Computed values

* monoclinic CsCdInTe3 in C2/c: optB86b-vdW volume 40 Å³ per atom [experimental value: volume = 39.58 Å³/atom (293 K, diffraction)]
* monoclinic K3Nb2AsSe11 in Cc: BEEF-vdW volume 30 Å³ per atom [experimental value: volume = 27.76 Å³/atom (diffraction)]
* CeMoO4Cl in Pc: r2SCAN+U volume 16 Å³ per atom [experimental value: volume = 15.71 Å³/atom (297 K, diffraction)]
* perovskite BaZrS3: PBE0 volume 25 Å³ per atom
* rhombohedral KAl3(SO4)2(OH)6 in R-3m: MS2 volume 9 Å³ per atom [experimental value: volume = 9.42 Å³/atom (diffraction)]
* rocksalt ThN: RPBE volume 18 Å³ per atom [experimental value: volume = 17.01 Å³/atom (diffraction)]
* tetragonal BaMn2Sb2 in I4/mmm: r2SCAN+D3 (remark: D3 may have made this false) volume 27 Å³ per atom
* B11 TiAg: RPBE volume 18 Å³ per atom [experimental value: TiAg (P4/mmm): volume = 17.17 Å³/atom (diffraction)]